[DFT-HSE06] Ba2CdBi2 (Cmc21): calculated E_g = 0.46 eV
[DFT-r2SCAN] La2VAsO8 (I-4m2): orientation-averaged phonon thermal conductivity at 300 K = 7.773 W/(m K), basal-plane (⊥ c) lattice thermal conductivity at T = 300 K = 6.888 W/(m K), lattice thermal conductivity parallel to c (300 K) = 9.543 W/(m K), average κ_L at 300 K (isotopically pure) = 7.778 W/(m K)
[DFT-r2SCAN] BeLi2Cl4 (I-42m), on the lattice of BeLi2Br4: calculated E_g = 6.23 eV
[MACE-MPA-0+D3(BJ) (machine-learned potential)] monoclinic InGa2S2Se (Cm, monoclinic): average volume per atom = 24.5 Å^3/atom
[OFR2] trigonal IrAg2CuAl4 (P3m1, trigonal), [11-20] axis strained uniaxially by -0.8%: calculated E_g = 0.00 eV
[DFT-PBEsol] TiWVC3 (P3m1): calculated E_g = 0.00 eV
[DFT-r2SCAN] Ba2SrCaO4 (P2/m), +1.8% shear strain between [100] and [010]: energy difference ΔE with respect to the unstrained lattice = 0.810 meV per atom, shear stress = 0.790 GPa
[GW (G0W0@r2SCAN)] HfSn3S6Se2 (C2/m): calculated E_g = 1.28 eV
[TASK] tetragonal ordered Ag2AuTa0.5Nb0.5S4 (P-4m2, tetragonal): calculated E_g = 2.00 eV
[r2SCAN+rVV10] monoclinic PdGeS4 (P2/m, monoclinic), at a pressure of 2 GPa: average volume per atom = 18.7 Å^3/atom
[DFT-r2SCAN] zinc-blende Si0.5Ge0.5, [110] axis strained uniaxially by +2.25%: calculated E_g = 0.55 eV; vs measured: Si0.5Ge0.5 (alloy, amorphous): optical gap 1.43 eV (film, hydrogenated a-Si,Ge:H, about 50 at.% Ge, magnetron sputtered, Tauc plot)
[SevenNet-l3i5 (machine-learned potential)] tetragonal indium orthoarsenate (I4_1/a, tetragonal), lattice fixed to that of BiAsO4 (remark: without LO-TO splitting): highest-frequency Γ mode without LO–TO splitting = 680 cm⁻¹
[PET-OMat-S+D3(BJ) (machine-learned potential)] GaNbO4 (I-4m2): G_H = 41.34 GPa, aggregate Young's modulus Y (VRH) = 114.7 GPa, C11 = 308.8 GPa, C12 = 134.6 GPa, C13 = 135.9 GPa, C33 = 172.3 GPa
[r2SCAN+D3(BJ)] trigonal NbSnS2Se2 (P-3m1, trigonal), under biaxial strain of +2.4% in the (0001) plane, other dimensions fixed (remark: without LO-TO splitting): highest-frequency Γ mode without LO–TO splitting = 350 cm⁻¹
[DFT (LDA)] tetragonal ZrAl (P4/mmm, tetragonal): E_form = -0.47 eV/atom; vs measured: ZrAl (Cmcm): formation enthalpy -106 kJ/mol (Knudsen effusion)
[DFT-PBEsol] monoclinic Rh3Ni2 (C2/m, monoclinic) (remark: without LO-TO splitting): highest-frequency Γ mode without LO–TO splitting = 251 cm⁻¹
[DFT-r2SCAN] tetragonal ordered Rb0.5K0.5AgSe (P4mm, tetragonal) (remark: doubtful): ε(0) = 13.1
[DFT-PBEsol] orthorhombic NbCo2B4 (Immm, orthorhombic): bulk resistivity at room temperature = 8.1 uOhm cm
[DFT-HSE06] Zn2MoWS8 (P2): calculated E_g = 0.00 eV
[DFT-PBEsol] monoclinic AgS2 (Cc, monoclinic): ε(0) = 11.3
[r2SCAN+SOC] hexagonal LuCuSi (P6_3mc, hexagonal): electronic density of states near the Fermi level (within about 0.2 eV) = 0.180 states/eV per atom
[DFT-PBEsol] monoclinic TlIn4Br3I2 (C2/m, monoclinic) (remark: doubtful): average high-frequency dielectric constant = 7.155, orientationally averaged refractive index in the long-wavelength limit = 2.675
[MS-B86bl] Cs3KRb2Au3I3 (Cm) (remark: doubtful): electron band mass = 0.61 mₑ
[DFT-r2SCAN] orthorhombic Ba2SrZnS4 (Cmmm, orthorhombic): calculated E_g = 1.64 eV
[GFN1-xTB (tight binding)] monoclinic SnSi4Ge2C (Cm, monoclinic), under biaxial strain of -4.5% in the (001) plane, other dimensions fixed: energy difference ΔE with respect to the unstrained lattice = 53.86 meV per atom, direction-averaged in-plane stress σ_ip (positive for tension) = -10.52 GPa
[DFT-r2SCAN] monoclinic Ca2C3 (C2/m, monoclinic): ⟨d⟩ from the Ca site to its 6 NNs = 2.632 Å
[r2SCAN+SOC] orthorhombic Zn2CuAl (Cmmm, orthorhombic): E_form = -0.01 eV/atom
[DFT-PBEsol] orthorhombic TiIn (Pmma, orthorhombic): average volume per atom = 18.6 Å^3/atom
[r2SCAN+D3(BJ)] orthorhombic ordered Sn0.6Si0.4 (Imm2, orthorhombic), [010] axis strained uniaxially by +1%: calculated E_g = 0.00 eV
[DFT-r2SCAN] monoclinic Li2ZrSe3 (C2/m, monoclinic): E_form = -1.54 eV/atom
[DFT-r2SCAN] monoclinic diniobium pentoxide (C2/m, monoclinic), [001] axis strained uniaxially by +1%: average volume per atom = 17.5 Å^3/atom; vs measured: unstrained Nb2O5 (C2/m): volume 14.64 Å³/atom (diffraction)
[AM05] tetragonal PtZn2 (I4/mmm, tetragonal), lattice fixed to that of PtAu2: electronic density of states near the Fermi level (within about 0.2 eV) = 0.350 states/eV per atom